Calculated properties

PtFe₇ in Im3̄m, no. 229 by r²SCAN -> formation energy from the elements -0.12 eV atom⁻¹
Ni₁₅NbSb₄ (100) in C2/m, no. 12, no spin by r²SCAN -> work function φ 4.71 eV
PdBaS₂ in Cmcm, no. 63 by r²SCAN -> shear modulus 19 GPa, elastic modulus (E) 50 GPa
CaNaP (211) in F4̄3m, no. 216 by r2SCAN+rVV10 -> surface energy per unit area 0.91 J/m²
V₈O in P4₂/mnm, no. 136 by r²SCAN -> cell volume per atom 12.4 Å^3/atom
BeZnO₂ in Pmc2₁, no. 26 by r²SCAN -> magnetic moment 0.00 μ_B/atom
MnZrSi₂ (101) in Immm, no. 71 by r²SCAN -> work function φ 3.36 eV
NiVO3 in P-1 by r2SCAN+U -> calculated density 5.33 g/cm^3, energy relative to competing phases 12 meV/atom
MoPt2-type Pt₂W by r²SCAN -> magnetic moment 0.00 μ_B/atom
KFe2Al3Si2O10(OH)2 in P1, (001) surface by r²SCAN -> surface energy per unit area 0.31 J/m²
RbCr3S5 in C2/m by r²SCAN -> cell volume per atom 19.6 Å^3/atom
CoSrN in P4₂/mmc, no. 131 by r²SCAN -> calculated density 5.26 g/cm^3, energy relative to competing phases 10 meV/atom, cohesive energy (E_coh) 4.35 eV atom⁻¹, density of states at the Fermi level 0.06 per eV per atom
Fe₂Ge in P3̄m1, no. 164 by r²SCAN -> shear modulus 29 GPa, elastic modulus (E) 83 GPa
NdMnSi2 in Cmcm by r²SCAN (remark: 4f moments left out) -> magnetic moment 0.00 μ_B/atom; vs lab value: saturation moment per atom 1.025 μB (powder, 4.2 K, magnetisation extrapolated to infinite field)
Fe3PtN in Pm-3m by r²SCAN -> formation energy from the elements -0.22 eV atom⁻¹
chalcopyrite ZnSiAs2 in I-42d by AMSET (on r2SCAN's bands) -> μ_n in the cell 517.4 cm²/Vs, hole mobility in the cell 524.6 cm²/Vs
RbCO₂F in P2₁/m, no. 11 by r²SCAN -> calculated density 2.71 g/cm^3, energy relative to competing phases 14 meV/atom, cohesive energy (E_coh) 4.94 eV atom⁻¹
NiTc in P4/mmm, no. 123, double counting: fixed, kelvin: 600 by r2SCAN+DMFT at 600 K with a fixed double counting, paramagnetic -> gap in the paramagnetic DMFT spectral function 0.0 eV, m*/m_DFT from DMFT 1.30, largest screened local moment along one axis from paramagnetic DMFT 0.10 μ_B, largest instantaneous local magnetic moment along one axis from DMFT 1.71 μ_B
Hg4TeS3 in Pmn21, (230) surface by r2SCAN+rVV10 -> surface energy per unit area 0.26 J/m²
LaIn3S6 in P21/m by HSE -> theoretical energy gap 2.00 eV
Co₂SrGe₂ in I4/mmm, no. 139 by r²SCAN -> calculated density 6.50 g/cm^3, energy relative to competing phases -19 meV/atom, cohesive energy (E_coh) 4.16 eV atom⁻¹, density of states at the Fermi level 0.29 per eV per atom
Zr₂HfC₃ in P3̄m1, no. 164, compare: mixture by RPBE against the same mixture relaxed again -> energy above the competing-phase mixture (RPBE) 2 meV/atom
hexagonal SnFe₃ by the RPA on formation and cohesion (on r2SCAN's orbitals) (remark: from white Sn) -> formation energy from exact exchange plus RPA correlation (EXX+RPA) 0.00 eV atom⁻¹
La2NiGa in Amm2 by r²SCAN -> shear modulus 10.9 GPa, elastic modulus (E) 30 GPa
AlCsO₂ in Fd3̄m, no. 227 by G₀W₀@r2SCAN, before the exciton -> theoretical QP gap E_g (G₀W₀, no e–h interaction) 7.41 eV
Sn₃NiBa in I4mm, no. 107 by GGA-PBEsol -> K_0 65 GPa
ZnBa₃Si₃ in Imm2, no. 44 by r²SCAN -> cell volume per atom 29.7 Å^3/atom
Al₂La₂SrO₇ in Cmmm, no. 65 by r2SCAN+rVV10 -> theoretical energy gap 3.64 eV
MnFe5Al4 in Pmmm by r²SCAN -> maximum atomic magnetic moment μ_max 3.49 μ_B, magnetisation μ_0M 0.00 T, magnitude of the spin polarization at the Fermi level 0.00 %
perovskite CaRbH₃ by diffusion Monte Carlo on cohesion (with LDA's fixed nodes, against r2SCAN) -> DMC correction to E_coh 0.01 eV atom⁻¹
zinc-blende GeSi in F4̄3m, no. 216 by r2SCAN0 -> theoretical energy gap 1.80 eV; vs lab value: Si0.5Ge0.5 (alloy, amorphous): optical gap 1.43 eV (film, hydrogenated a-Si,Ge:H, about 50 at.% Ge, magnetron sputtered, Tauc plot)
Fe₉Nb₂Y in R3̄m, no. 166 by PBEsol+DMFT at 600 K with a fixed double counting -> magnetic-ion character at the poorer band edge in DMFT, set to 0 if gapless or if a wide band determines the gap 0.00 %, mean persistent Fe moment (DMFT) 1.17 μ_B